Calculated properties

LAK gives VSiC<sub>2</sub> (P3m1, #156) a volume of 11.1 Å³/atom. DFT (PBE) gives SnPb2Ge3 (I-4m2) (-0.75% biaxial strain in the (001) plane) a volume of 32.1 Å³/atom. DFT (PBE) predicts that zinc-blende GaSb (F-43m) has a volume of 30.0 Å³/atom. DFT (PBE) gives Be<sub>2</sub>NaBO<sub>3</sub>F<sub>2</sub> (R32, #155) a volume of 11.1 Å³/atom. In experiments on Be2NaBO3F2 (C2), the volume is 10.66 Å³/atom (diffraction). PET-MAD-S 1.6 (machine-learned potential) predicts that Ca<sub>3</sub>PSb (Pmm2, #25) (-1.5% equibiaxial strain in (010)) has a volume of 33.7 Å³/atom. MACE-MPA-0 (machine-learned potential) predicts that Ti<sub>3</sub>NbHf<sub>2</sub>C<sub>6</sub> (C2/m, #12) (-3.6% equibiaxial strain in (001)) has a volume of 10.6 Å³/atom. GFN1-xTB (tight binding) gives ordered Ge<sub>0.25</sub>Si<sub>0.75</sub> (C2/m, #12) (2 GPa) a volume of 22.0 Å³/atom. DFT (PBEsol) gives cinnabar mercuric telluride (P3<sub>1</sub>21, #152) a volume of 29.8 Å³/atom. As measured, HgTe (F-43m) has a volume of 34.01 Å³/atom (diffraction). CHGNet 0.3.0 (machine-learned potential) predicts that cubic perovskite potassium niobium oxide (-1% equibiaxial strain in (001)) has a volume of 13.2 Å³/atom. Experiment gives unstrained KNbO3 (P4mm) a volume of 12.98 Å³/atom (diffraction). rigid-ion Morse (force field) gives hexagonal gadolinia (+0.5% equibiaxial strain in (0001)) a volume of 14.9 Å³/atom. In the lab, unstrained Gd2O3 (Ia-3) shows a volume of 15.70 Å³/atom (diffraction). DFT (r2SCAN) gives NiPd (P-6m2) a volume of 13.1 Å³/atom. PET-OMat-S (machine-learned potential) gives NiPtCoFe (Pmmm, #47) (-1.6% equibiaxial strain in (010)) a volume of 12.2 Å³/atom. PET-OMat-S (machine-learned potential) gives Ni<sub>2</sub>NbZr (Pm, #6) a volume of 15.7 Å³/atom. MEAM (force field) predicts that CoFeMn<sub>2</sub> (Immm, #71) (+1.6% equibiaxial strain in (001)) has a volume of 12.0 Å³/atom. PET-OMAD-S (machine-learned potential) gives layered LiMoO2 (R-3m) a volume of 8.8 Å³/atom. MACE-MPA-0 (machine-learned potential) gives Ru<sub>3</sub>IrSi<sub>4</sub> (Pm, #6) a volume of 13.9 Å³/atom. PET-MAD-S 1.6 (machine-learned potential) predicts that W<sub>2</sub>Ta (P-3m1, #164) has a volume of 16.5 Å³/atom. Tersoff (force field) predicts that SiGe (P3m1) (-0.8% biaxial strain in the (0001) plane) has a volume of 21.0 Å³/atom. PET-MAD-S 1.6 (machine-learned potential) gives Sn<sub>2</sub>Si<sub>3</sub>CGe<sub>4</sub> (R3m, #160) a volume of 21.8 Å³/atom. rigid-ion Morse (force field) predicts that GeSi<sub>2</sub>O<sub>6</sub> (C2, #5) has a volume of 13.7 Å³/atom. PET-MAD-S 1.6 (machine-learned potential) gives ordered InP<sub>0.375</sub>As<sub>0.25</sub>Sb<sub>0.375</sub> (P3m1, #156) a volume of 29.7 Å³/atom. DFT (PBE) gives MnAl (manganese aluminum) (Pm-3m, #221) a volume of 12.8 Å³/atom. DFT (PBE) predicts that AlGa<sub>5</sub>N<sub>3</sub>Sb<sub>3</sub> (Pm, #6) (+1% equibiaxial strain in (010)) has a volume of 23.3 Å³/atom. PET-MAD-S 1.6 (machine-learned potential) gives 2H-silicon carbide (+2.4% uniaxial strain parallel to [1-100]) a volume of 10.5 Å³/atom. In the lab, unstrained SiC (P63mc) shows a volume of 10.34 Å³/atom (diffraction). SevenNet-l3i5+D3(BJ) (machine-learned potential) predicts that CO2 (P3121) has a volume of 7.5 Å³/atom. In experiments on CO2 (Pa-3), the volume is 14.82 Å³/atom (150 K, diffraction). AM05 gives PtH (platinum hydride) (Fm-3m, #225) a volume of 8.9 Å³/atom. AM05 predicts that Ru<sub>2</sub>HfSc (P4/mmm, #123) has a volume of 16.2 Å³/atom. PET-OMat-S (machine-learned potential) gives Ag<sub>3</sub>Pd (Pnnm, #58) a volume of 17.1 Å³/atom. rigid-ion Morse (force field) predicts that MgZnO2 (P3m1) has a volume of 11.9 Å³/atom. EAM (force field) gives Ni<sub>4</sub>PtFe<sub>3</sub> (R-3m, #166) (+0.75% equibiaxial strain in (0001)) a volume of 11.4 Å³/atom. DFT (r2SCAN) gives D023 zirconium trialuminide a volume of 17.2 Å³/atom. In experiments on it, the volume is 17.28 Å³/atom (diffraction). DFT (PBEsol) predicts that Sc<sub>4</sub>YN<sub>5</sub> (C2/m, #12) (+1% equibiaxial strain in (001)) has a volume of 12.0 Å³/atom.